Calculated properties

HSE06@PBE gives rhombohedral GaAl3H12 (#166) a computed band gap of 3.08 eV.
LAK predicts that trigonal GaScN2 (11-20) (#156) (thickness t = 6.7 Å) has a computed band gap of 2.28 eV.
r²SCAN gives face-centered cubic copper a computed band gap of 0.00 eV. As measured, it has a band gap of 0 eV (a metal, no gap).
HSE06 predicts that 3R-MoSSe (R3m) has a computed band gap of 1.36 eV. Experimentally, MoSSe (Janus 1H monolayer, P3m1) has an optical gap of 1.75 eV (monolayer, 77 K, photoluminescence).
B3LYP gives SrTiO3 (Amm2) a computed band gap of 3.78 eV. As measured, SrTiO3 (cubic perovskite) has a band gap of 3.25 eV (indirect).
PBE predicts that orthorhombic Al9Nb2TaTi4 (#47) has a computed band gap of 0.00 eV.
HSE06+D3(BJ) predicts that rock salt strontium monotelluride (110) (#225) (thickness t = 4.7 Å) has a computed band gap of 2.98 eV. Experimentally, bulk SrTe (Fm-3m) has a smallest direct gap of 3.6 eV (optical spectroscopy).
GW (G0W0@PBE) gives Al2PAs (P-4m2) a computed band gap of 1.85 eV.
r²SCAN gives a sheet of Mo2VS4Se2 (Cm) (1 layer) a computed band gap of 0.00 eV.
HSE06@PBE gives a 2D slab of hexagonal Ga2SeS (#186) (4L) a computed band gap of 1.87 eV.
PBEsol+D3 gives rhombohedral AlGaSb2 (11-20) (#160) (thickness t = 6.6 Å) (remark: doubtful: the gap is so narrow that the bands may be crossed or inverted) a computed band gap of 0.08 eV.
HSE06@PBE predicts that rhombohedral ZnMgO2 (#166) has a computed band gap of 4.17 eV. Experimentally, Mg0.5Zn0.5O (alloy) has a band gap of 4.5 eV (film, metastable solid solution).
HSE06@PBE gives the (010) surface of orthorhombic Au2O3 (digold trioxide) (#43) (thickness t = 9.6 Å) a computed band gap of 1.24 eV.
PBEsol predicts that hexagonal close-packed elemental lead (0001) (thickness t = 8.7 Å) has a computed band gap of 0.00 eV. When bulk Pb (Fm-3m) is measured, the band gap is 0 eV (a metal, no gap).
LDA predicts that the (001) surface of rock-salt ScSb (Fm-3m) (11.5 Å film) has a computed band gap of 0.00 eV.
PBEsol predicts that monoclinic GeSiO4 (010) (#9) (thickness t = 13.3 Å) has a computed band gap of 1.24 eV.
PBE gives monoclinic InSc3N4 (010) (#12) (thickness t = 6.4 Å) a computed band gap of 1.06 eV.
HSE06 predicts that CuAu-ordered Ga2AsP (#115) has a computed band gap of 1.70 eV. As measured, GaP0.5As0.5 (alloy, F-43m) has a band gap of 2.05 eV.
GW (G0W0@PBE) gives LiNbO3-type lithium metatantalate a computed band gap of 5.28 eV. When it is measured, the optical gap is 4.64 eV (single crystal, optical absorption).
rSCAN predicts that a 2D slab of 2H-tungsten(IV) telluride (#194) (2L) has a computed band gap of 1.12 eV. Experimentally, WTe2 (1T') has a band gap of 0.06 eV (monolayer, film, epitaxial, approximate, spin-orbit gap, STS and ARPES).
HSE03 predicts that trigonal Al3PAs2 (#156) has a computed band gap of 1.88 eV.
LDA predicts that tetragonal TiNbCN (#119) has a computed band gap of 0.00 eV.
PBE gives tetragonal Ti2HfN2O (110) (#107) (thickness t = 4.3 Å) a computed band gap of 0.00 eV.
r²SCAN predicts that c-elemental silicon has a computed band gap of 0.79 eV. In the lab, Si (Fd-3m) shows a band gap of 1.1 eV (diamond structure, 0 K).
optB86b-vdW gives a (001) film of CoAl6 (about 13 Å thick) a computed band gap of 0.00 eV.
r2SCAN+rVV10 gives orthorhombic NbMo2VO8 (#35) a computed band gap of 0.00 eV.
PBEsol predicts that orthorhombic MoHfSi (100) (#62) (thickness t = 6.9 Å) has a computed band gap of 0.00 eV.
LDA predicts that tetragonal Na4OBr2 (#139) has a computed band gap of 2.09 eV.
PBE gives the (11-20) surface of Lu (P63/mmc) (8.8 Å film) a computed band gap of 0.00 eV. Experimentally, bulk Lu (P63/mmc) has a band gap of 0 eV (a metal, no gap).
HSE06@PBE gives a 2D slab of FeOCl-type zirconium nitride bromide (2L) a computed band gap of 3.13 eV.
RPBE predicts that the (0001) surface of hexagonal Sn (elemental tin) (#194) (7.7 Å layer with hydrogen surface passivation) has a computed band gap of 0.26 eV. In experiments on bulk Sn (α, Fd-3m), the band gap is 0.0 eV (300 K).
PBE0@PBE predicts that tetragonal Al2GaInN4 (100) (#82) (thickness t = 9.0 Å) has a computed band gap of 2.20 eV.